Computed values

- BaSr5SSe3Te2 (Cm), -2.4% [100] uniaxial strain, lateral dimensions fixed: DD-RSH-CAM theoretical electronic band gap 3.2 eV
- In2Ga5N7 (R3m): LDA average electron effective mass 0.10 m₀
- AgHg2GaSe2S2 (Fmm2): r2SCAN+D3(BJ) heat of formation -0.4 eV/atom
- ScAl2N3 (P-6m2): PBEsol softest optical mode frequency at q = 0 (negative if unstable) 156.8 1/cm
- wurtzite ZnO (P63mc), -0.8% biaxial strain in the (10-10) plane: AM05 V/N 12 Å^3/atom [expt.: unstrained ZnO (P63mc): volume 11.80 Å³/atom (diffraction)]
- YMgPd6 (P4/mmm): PET-MAD-S 1.6 (machine-learned potential) G_VRH 46.34 GPa, Young's modulus (Voigt–Reuss–Hill average) 123.7 GPa, elastic constant C11 165.9 GPa, elastic constant C12 102.8 GPa, elastic constant C13 107.0 GPa, elastic constant C33 158.0 GPa
- TiMo2Ga9 (Fmmm): HSE06 heat of formation -0.2 eV/atom
- NaHCl2 (Pnnm): PBEsol average high-frequency dielectric constant 2.542, directionally averaged long-wavelength refractive index 1.594
- WVMo2S8 (P-6m2), lattice parameters set to WHfMo2S8 values: HSE06+D3(BJ) magnetic moment per atom 0.1 μB per atom
- HfVTi2N4 (Pmm2): PBEsol (remark: without LO-TO splitting) ω_max(Γ) 732 1/cm
- Na4RaP2 (R-3m): r2SCAN+SOC theoretical minimum direct energy gap 1.209 eV
- MgFeO2 (I41/amd): OFR2 theoretical electronic band gap 0.0 eV
- Pb3Sn2S3Se2 (R3m), under an applied pressure of 2 GPa: PET-OMAD-S (machine-learned potential) V/N 25 Å^3/atom
- cubic niobium monocarbide: rSCAN electronic DOS in a window of about ±0.2 eV centered on the Fermi energy 0.351 states/eV per atom, average Fermi velocity 8.457 10⁵ m/s
- WPd3 (P63/mmc): PET-OMat-S (machine-learned potential) softest optical mode frequency at q = 0 (negative if unstable) 79.15 1/cm
- Ba4Zn2Sb3P (Cm): MACE-MPA-0 (machine-learned potential) (remark: without LO-TO splitting) ω_max(Γ) 221 1/cm
- Lu3C2 (P-3m1): HSE06 electronic DOS in a window of about ±0.2 eV centered on the Fermi energy 0.241 states/eV per atom, G_VRH 32.35 GPa, Young's modulus (Voigt–Reuss–Hill average) 82.60 GPa, elastic constant C11 195.2 GPa, elastic constant C12 47.11 GPa, elastic constant C13 13.59 GPa
- PbCd3Se2S2 (C2): PBEsol polycrystalline longitudinal sound velocity 2.798 km s⁻¹, transverse wave speed c_T in a polycrystalline solid 1.119 km s⁻¹, Debye temperature Θ_D from the average sound velocity 124.0 K
- Mg3HgSe4 (P-43m), +2.4% biaxial (111) strain at constant perpendicular cell length: r2SCAN total energy per atom referenced to zero strain 10.64 meV atom⁻¹, average in-plane normal stress (+ tensile, − compressive) 2.541 GPa
- geikielite (magnesium metatitanate): HSE06 theoretical minimum direct energy gap 5.267 eV [expt.: band gap 3.7 eV (geikielite)]
- ZrPd2Ga (Fm-3m): MS-B86bl theoretical electronic band gap 0.0 eV
- InGa2N2As (Imm2), (001) plane strained biaxially by +0.75%: LDA electronic DOS in a window of about ±0.2 eV centered on the Fermi energy 0.149 states/eV per atom, total energy per atom referenced to zero strain 0.794 meV atom⁻¹, average in-plane normal stress (+ tensile, − compressive) 1.034 GPa
- Ba3Hf2ZrO9 (Cmmm): SevenNet-l3i5 (machine-learned potential) softest optical mode frequency at q = 0 (negative if unstable) 74.01 1/cm
- NbV2Al3 (C2/m): HISS theoretical electronic band gap 0.0 eV